Calculated properties

| Formula | Symmetry | experimental value | Method | Remark | Theoretical band gap [eV] |
|---|---|---|---|---|---|
| FeGa2Si | P63/mmc | - | r2SCAN | - | 0.00 |
| HfNb2Mo | Immm | - | LDA (VWN) | - | 0.00 |
| CaMgSi | P4/nmm | CaMgSi (Pnma): band gap 0.26 eV (photoemission) | vdW-DF3-opt1 | - | 0.00 |
| CaCuP | P6_3/mmc | CaCuP (hexagonal, planar Cu-P sheets, P63/mmc): optical gap 2.5 eV (film, optical transmission and reflection) | HSE06 | doubtful | 0.68 |
| RuIr3 | Pmmm | - | HSE06 | - | 0.00 |
| YAuS2 | R-3m | - | DSH | - | 3.27 |
| HfWSi | Fmmm | - | HSE06 | - | 0.00 |
| Cd4HgSeTe4 | R3m | - | HSE06 | - | 0.78 |